TaN in No. 186
functional: r²SCAN
volume: 13 Å3/atom
experimental value: TaN (P6/mmm): volume = 11.31 Å³/atom (diffraction)

CoAl4 in Ccce
functional: GGA-PBEsol
volume: 16 Å3/atom

Li2AuGe in F-43m, +0.8% uniaxial strain along [001]
functional: GGA-PBEsol
volume: 15 Å3/atom
experimental value: unstrained Li2AuGe (F-43m): volume = 14.68 Å³/atom (diffraction)

Ta5Nb2Ru7 in No. 123, under biaxial strain of +3% in the (001) plane
functional: MACE-MPA-0 (machine-learned potential)
volume: 16 Å3/atom

Fe2PtNi in No. 47, ε_[010] = +2.4%, uniaxial
functional: EAM (force field)
volume: 12 Å3/atom

LuPO4 in No. 14
functional: MACE-MPA-0 (machine-learned potential)
volume: 11 Å3/atom
experimental value: LuPO4 (I41/amd): volume = 11.40 Å³/atom (diffraction)

ordered Mo5Ge1.5Si1.5 in No. 42, ε_[100] = -2.4%, uniaxial
functional: GGA-PBE
volume: 15 Å3/atom

Hf2MoN3 in No. 164
functional: GGA-PBE
volume: 11 Å3/atom

BaCr3Mn4O12 in No. 148
functional: PBE+U
volume: 11 Å3/atom

In3PAs2 in C2221
functional: PET-MAD-S 1.6 (machine-learned potential)
volume: 27 Å3/atom

Sn4S2SeTe in No. 119
functional: r²SCAN
volume: 27 Å3/atom

Ti2W2AlC3 in No. 156
functional: PET-OMat-S (machine-learned potential)
volume: 12 Å3/atom

Sc2InN3 in No. 12
functional: GGA-PBEsol
volume: 12 Å3/atom

PbAs2Se2Te2 in R-3m
functional: rVV10
volume: 29 Å3/atom

rock-salt TaC
functional: r2SCAN+rVV10
volume: 11 Å3/atom
experimental value: volume = 11.04 Å³/atom (diffraction)

YTi3N4 in No. 221
functional: GGA-PBE
volume: 11 Å3/atom

Zn4S2SeTe in No. 156, P3m1 configuration, 20% heteroatomic pairs
functional: Stillinger-Weber (force field)
volume: 23 Å3/atom

CoNi2Cu2 in R3m, +0.5% biaxial strain in the (0001) plane
functional: EAM (force field)
volume: 11 Å3/atom

ordered PtS0.5Se1.5 in No. 6
functional: optB88-vdW
remark: doubtful: it relaxed to a cell whose proportions differ from the given one's by over 8%
volume: 21 Å3/atom

CoFe2O4 in No. 227, under biaxial strain of -2% in the (001) plane
functional: rigid-ion Morse (force field)
volume: 10 Å3/atom

Mg2TiGeO6 in No. 146, ε_[0001] = +1.6%, uniaxial
functional: rigid-ion Morse (force field)
volume: 10 Å3/atom

CsRbW4O12 in No. 216
functional: GGA-PBEsol
volume: 15 Å3/atom

L10 PdFe
functional: LDA
volume: 13 Å3/atom

MgPb2S3 in Pmn21
functional: LDA
volume: 24 Å3/atom

Li3Ti8O16 in P-4m2
functional: GFN1-xTB (tight binding)
volume: 9 Å3/atom

ZnGeSi2N4 in I-4, at 8 GPa
functional: CHGNet 0.3.0 (machine-learned potential)
volume: 11 Å3/atom

Sr4As2O in No. 139
functional: GGA-PBE
volume: 28 Å3/atom

TaNbC2 in P-6m2
functional: PET-MAD-S 1.6 (machine-learned potential)
volume: 13 Å3/atom

ordered Ge0.75Sn0.25 in No. 156
functional: GGA-PBEsol
volume: 27 Å3/atom

Bi2RuFeO6 in No. 146
functional: r²SCAN
volume: 13 Å3/atom

ordered W0.75Mo0.25Se2 in No. 25, under biaxial strain of +4.5% in the (010) plane
functional: GFN1-xTB (tight binding)
volume: 21 Å3/atom

FeCo7 in No. 123, ε_[100] = -1%, uniaxial
functional: EAM (force field)
volume: 11 Å3/atom